Calculated properties

Within LDA+U, TiSn<sub>2</sub>O<sub>6</sub> [P-31m] is found to have a V/N of 11.2 A^3/atom.
RbNaMgO2 [C2/c] (-1.5% biaxial strain in the (001) plane) was studied in TM (remark: doubtful: the cell isn't fully relaxed), where its V/N equals 15.5 A^3/atom.
Within DFT-r2SCAN, Cu<sub>2</sub>CdGeTe<sub>4</sub> [I-42m] (+0.8% uniaxial strain parallel to [001]) is found to have a V/N of 28.7 A^3/atom.
BaSrMgMoO<sub>6</sub> [F-43m] was studied in MS0, where its V/N equals 12.9 A^3/atom.
ZrNi<sub>5</sub> [Cmmm] (+0.8% uniaxial strain parallel to [010]) was studied in PET-OMAD-S (machine-learned potential), where its V/N equals 11.9 A^3/atom.
HfSn<sub>2</sub>GeO<sub>8</sub> [Cmmm] was studied in r²SCAN+rVV10, where its V/N equals 11.4 A^3/atom.
Within MACE-MPA-0 (machine-learned potential), K<sub>2</sub>BaTa<sub>2</sub>O<sub>7</sub> [I4/mmm] (pressurized to 8 GPa) is found to have a V/N of 14.3 A^3/atom.
Measurements on TeO3 (R-3c) find a volume of 11.35 Å³/atom (diffraction). Within DFT-r2SCAN, tellurium trioxide [Pnma] is found to have a V/N of 11.8 A^3/atom.
ZrV3B4 [Pmm2] was studied in DFT-r2SCAN, where its V/N equals 10.1 A^3/atom.
Measurements on BAs (F-43m) at ambient pressure find a volume of 13.63 Å³/atom (diffraction). Within DFT-r2SCAN, wurtzite boron arsenide (pressurized to 12 GPa) is found to have a V/N of 12.7 A^3/atom.
Within HISS+SOC, CdHg<sub>2</sub>Zn<sub>2</sub>O<sub>5</sub> [R3m] is found to have a V/N of 14.5 A^3/atom.
Within DFT-PBEsol, In3AlAs2Sb2 [Pmm2] (+2% uniaxial strain along [010]) is found to have a V/N of 30.1 A^3/atom.
Within PET-OMAD-S (machine-learned potential), Mg3ZnSeTe3 [Cm] (-1.5% biaxial strain in the (100) plane) is found to have a V/N of 29.6 A^3/atom.
Within optPBE-vdW, TiMoCu [P4/nmm] is found to have a V/N of 14.9 A^3/atom.
Within DFT-PBEsol, Ba2ZnSn [Fm-3m] is found to have a V/N of 34.8 A^3/atom.
In3Al2Sb3As2 [R3m] (at 1.5 GPa) was studied in DFT-r2SCAN, where its V/N equals 29.3 A^3/atom.
Mg3Ir2RhSi3 [P-62m] was studied in PET-OMAD-S (machine-learned potential), where its V/N equals 14.4 A^3/atom.
TaNbCuNi [P4mm] was studied in PET-OMat-S (machine-learned potential), where its V/N equals 14.9 A^3/atom.
Within DFT (LDA), CuVO3 [Cmcm] is found to have a V/N of 13.3 A^3/atom.
Within GAM, Zr<sub>4</sub>PdAg [P4/mmm] is found to have a V/N of 21.4 A^3/atom.
tetragonal Sr4Ir4AlCdSi2 [I4mm, #107] was studied in DFT-PBEsol, where its V/N equals 23.3 A^3/atom.
In<sub>3</sub>GaP<sub>2</sub>Sb<sub>2</sub> [Cm] (pressurized to 2 GPa) was studied in DFT-r2SCAN, where its V/N equals 27.7 A^3/atom.
Within DFT-r2SCAN, TaAg<sub>2</sub>Cu<sub>3</sub> [P4mm] is found to have a V/N of 14.5 A^3/atom.
Mn<sub>2</sub>Al [I4/mcm] was studied in DFT-r2SCAN (remark: not the ground state; doubtful), where its V/N equals 12.2 A^3/atom.